{"compound": "tetragonal CdZnTe2", "space_group": "I-42d", "method": "DD-r²SCANH with spin-orbit coupling", "excess of the least direct gap over the band gap by DD-r2SCANH [eV]": 0.00}
{"compound": "monoclinic CuPdS2", "space_group": "C2/m", "system": "(101) facet", "method": "DFT-r2SCAN", "surface energy [J/m²]": 0.31}
{"compound": "monoclinic Mn5Ge", "space_group": "P21/m", "method": "DFT-r2SCAN", "volume [Å³ per atom]": 14.4}
{"compound": "monoclinic Dy6C3S2", "space_group": "C2/m", "method": "DFT-r2SCAN", "volume [Å³ per atom]": 20.2}
{"compound": "Hf5Sn3", "space_group": "P63/mcm", "method": "DFT-r2SCAN", "volume [Å³ per atom]": 21.8, "measured": "volume 21.79 Å³/atom (diffraction)"}
{"compound": "hexagonal Na2CO3", "space_group": "P63/mmc", "method": "DFT-r2SCAN", "net moment [μB per atom]": 0.00}
{"compound": "Fe3Co4", "space_group": "I4/mmm", "system": "(107) surface", "method": "DFT-r2SCAN", "work function [eV]": 4.90}
{"compound": "tetragonal Ca2SnO4", "space_group": "P4122", "system": "(210) facet", "method": "DFT-r2SCAN", "remark": "on (210), nearest to Ca and O", "barrier to splitting adsorbed H2 in r2SCAN [eV]": 0.20, "barrier to splitting gaseous H2 in r2SCAN [eV]": 0.054, "transition-state energy for splitting H2 in r2SCAN [eV]": 0.05}